First-principles data

Formula; Symmetry; System; Theory; Remark; Average volume per atom [Å3/atom]; observed
Cd4S2TeSe; P-4m2; 1 + 1 superlattice; Stillinger-Weber (force field); -; 27.6; -
monoclinic lithium tellurite; Cc, #9; -; LDA; -; 11.7; Li2TeO3 (C2/m): volume = 27.53 Å³/atom (diffraction)
tetragonal ordered In0.5Al0.5N; I-42d, #122; -; PBE; -; 13.0; -
orthorhombic ordered GaSb0.5As0.5; Pmn2_1, #31; 2/2 superlattice; PBEsol; -; 25.5; -
Ga3P2As; Cm; -; MACE-MPA-0 (machine-learned potential); -; 21.9; -
monoclinic Pb2Sn2S2TeSe; Pc, #7; 2/2 superlattice; PET-OMat-S (machine-learned potential); -; 29.1; -
orthorhombic CrMo; Cmmm, #65; 1/1 superlattice; PET-MAD-S 1.6 (machine-learned potential); -; 13.6; -
rhombohedral PbSnSTe; R3m, #160; -; PBE; -; 30.0; -
orthorhombic MnFeCo2Pt2Ni2; Pmmm, #47; 2/2 superlattice; PET-OMat-S (machine-learned potential); -; 12.5; -
cubic silver(I) oxide; Fm-3m, #225; -; PBEsol; -; 15.1; Ag2O (Pn-3m): volume = 17.98 Å³/atom (diffraction)
InGaNAs; Pm; 1 + 1 superlattice; MACE-MPA-0 (machine-learned potential); -; 19.4; -
SnGeS2Se2; P3m1; 2 + 2 superlattice; PBE+D3(BJ); -; 22.4; -
monoclinic SiGeTeS3; P2, #3; 2/2 superlattice; PBE; -; 27.6; -
In2GaSb3; I-4m2; -; PET-OMat-S (machine-learned potential); -; 34.3; -
tetragonal Sr2TiSnO6; P4/mmm, #123; -; PBEsol; -; 12.6; -
trigonal ordered Al0.5Ga0.5N; P-3m1, #164; 2/2 superlattice; PBE; -; 10.9; -
monoclinic Cd4Zn2Se3S3; Pc, #7; 2/2 superlattice; PET-OMAD-S (machine-learned potential); -; 24.4; -
tetragonal MgZnCd2O4; P4/mmm, #123; 1/1 superlattice; PBEsol; -; 11.6; -
orthorhombic ordered NbAs0.5P0.5; Imm2, #44; -; RPBE; -; 17.3; -
tetragonal Sn2GeSiO8; I-4, #82; -; MACE-MPA-0 (machine-learned potential); -; 10.4; -
TaW2; Fmmm; -; MACE-MPA-0 (machine-learned potential); -; 16.8; -
trigonal SbAlNAs; P3m1, #156; -; MACE-MPA-0 (machine-learned potential); -; 20.4; -
PdBrCl; P2/c; 2 + 2 superlattice; rev-vdW-DF2; -; 25.5; -
HfTiGe2; Amm2; -; vdW-DF2; doubtful: this method may have relaxed the cell to another structure than the given one; 19.3; -
monoclinic In2GaAlSb2As2; Pm, #6; 1/1 superlattice; PET-OMat-S (machine-learned potential); -; 29.9; -
trigonal LiInAu2B4C4; P-3m1, #164; 2/2 superlattice; r2SCAN+rVV10; -; 11.1; -
trigonal Ga3PAsSb; P3m1, #156; -; PBEsol; -; 23.7; -
InGa2N3; Imm2; -; PBEsol; -; 12.8; -
hexagonal Cu6GaSn; P-6m2, #187; 1/1 superlattice; WC; -; 13.0; -
wurtzite HgSe; P63mc; -; Stillinger-Weber (force field); -; 28.1; HgSe (F-43m): volume = 28.07 Å³/atom (diffraction)
monoclinic InGaSeS; Pm, #6; 1/1 superlattice; PBEsol; -; 22.3; -
monoclinic ScVSiGe; Pm, #6; 1/1 superlattice; PET-OMAD-S (machine-learned potential); -; 15.5; -